HSE06 predicts that barium calcium iron nitride (BaCaFeN2) (space group C2/m, monoclinic) has a theoretical direct gap Eg^dir of 1.73 eV.
HSE06 gives sodium vanadium oxide (NaVO3) (space group R3c, rhombohedral) a theoretical direct gap Eg^dir of 3.63 eV. Experiment gives NaVO3 (C2/c) a band gap of 3.1 eV (powder, 295 K, diffuse reflectance).
HSE06 gives Mg2CdO3 (space group P-3m1) a theoretical direct gap Eg^dir of 3.81 eV.
HSE06 predicts that aluminum chloride (AlCl3) (space group R-3c, rhombohedral) has a theoretical direct gap Eg^dir of 4.71 eV.
HSE06 gives magnesium mercury cadmium sulfide (Mg4HgCd4S9) (space group P3m1, trigonal) a theoretical direct gap Eg^dir of 1.73 eV.
HSE06 gives copper mercury gallium telluride (CuHg2GaTe4) (space group I-42m, tetragonal) a theoretical direct gap Eg^dir of 0.59 eV.
HSE06 predicts that CaGeN2 (space group P4_12_12, tetragonal) has a theoretical direct gap Eg^dir of 4.07 eV and a theoretical band gap in the presence of spin-orbit coupling of 4.07 eV.
HSE06 predicts that Sn3LaSiP3S12 (space group P1, triclinic) has a theoretical direct gap Eg^dir of 2.65 eV and a theoretical band gap in the presence of spin-orbit coupling of 2.52 eV.
HSE06 predicts that calcium bismuth oxide (Ca3Bi2O8) (space group I4_1/a, tetragonal) has a theoretical direct gap Eg^dir of 2.19 eV.
HSE06 predicts that scandium niobium oxide (ScNbO4) (space group P2_1, monoclinic) has a theoretical direct gap Eg^dir of 3.88 eV, a ρ of 4.71 g/cc and an energy above the convex hull of competing phases of 35 meV per atom. Measurements on ScNbO4 (P2/c) find an optical gap of 4.8 eV (from a fit with excitons, not a Tauc plot, at room temperature, by diffuse reflectance, on a powder).
HSE06 predicts that AlSiSe (space group R-3m) has a theoretical direct gap Eg^dir of 2.35 eV and a theoretical band gap in the presence of spin-orbit coupling of 1.75 eV.
HSE06 predicts that (As2F2)(AsCl3)6 (space group P-1) has a theoretical direct gap Eg^dir of 2.82 eV.
r2SCANh gives BN (space group F-43m, cubic) a theoretical direct gap Eg^dir of 10.50 eV, a ρ of 3.53 g/cc and an energy above the convex hull of competing phases of 51 meV per atom. Experiment gives BN (F-43m) a density of 3.5 g/cm³ (cubic (zincblende), X-ray lattice constant). Experiment gives BN (hexagonal (layered), P63/mmc) a smallest direct gap of 6.42 eV (film, 300 K, photocurrent excitation spectroscopy).
HSEsol gives zinc sulfide (ZnS) (space group P4_2/mnm, tetragonal) a theoretical direct gap Eg^dir of 3.43 eV, a ρ of 3.99 g/cc and an energy above the convex hull of competing phases of 51 meV per atom. Measurements on ZnS (sphalerite, F-43m) find a band gap of 3.6 eV. Measurements on ZnS (wurtzite, P63mc) find a density of 4.1 g/cm³ (synthetic).
HSE06 gives KHf2Pt2BiSb2 (space group P3m1) a theoretical direct gap Eg^dir of 0.45 eV.
HSE06 predicts that La3Sb5Te12 (space group R3m, rhombohedral) has a theoretical direct gap Eg^dir of 0.65 eV.
r2SCAN+U predicts that sodium copper oxide (NaCuO2) (space group C2/m, monoclinic) has a theoretical direct gap Eg^dir of 1.41 eV.
HSE06+D3 predicts that WBSe2S (space group P3m1) has a theoretical direct gap Eg^dir of 1.43 eV, a theoretical band gap in the presence of spin-orbit coupling of 1.02 eV, a ρ of 7.60 g/cc and an energy above the convex hull of competing phases of 36 meV per atom.
HSE06 predicts that NaAsN2 (space group I-42d, tetragonal) has a theoretical direct gap Eg^dir of 4.64 eV.
PBE0 predicts that cubic HfSrO3 (space group Pm-3m, cubic) has a theoretical direct gap Eg^dir of 6.39 eV, a theoretical band gap in the presence of spin-orbit coupling of 6.04 eV, a ρ of 7.46 g/cc and an energy above the convex hull of competing phases of 40 meV per atom. Experiment gives it a band gap of 6.1 eV (cubic perovskite). Experiment gives HfSrO3 (Pnma) a band gap of 6.1 eV (film, spectroscopic ellipsometry). Experiment gives HfSrO3 (perovskite) a density of 7.74 g/cm³ (from unit-cell volume).
r2SCANh predicts that Lu2Ge2O7 (space group C2/m, monoclinic) has a theoretical direct gap Eg^dir of 5.51 eV, a ρ of 6.79 g/cc and an energy above the convex hull of competing phases of 23 meV per atom.
HSEsol gives LiBe2AlS4 (space group Pc) a theoretical direct gap Eg^dir of 4.81 eV, a ρ of 2.28 g/cc and an energy above the convex hull of competing phases of 36 meV per atom.
HSEsol gives AlAsTe3 (space group C2/m) a theoretical direct gap Eg^dir of 0.70 eV, a theoretical band gap in the presence of spin-orbit coupling of 0.45 eV, a ρ of 5.84 g/cc and an energy above the convex hull of competing phases of 24 meV per atom.
HSE06 gives rubidium bismuth molybdenum oxide (RbBiMo2O8) (space group P2_1/c, monoclinic) a theoretical direct gap Eg^dir of 4.07 eV and a theoretical band gap in the presence of spin-orbit coupling of 3.75 eV.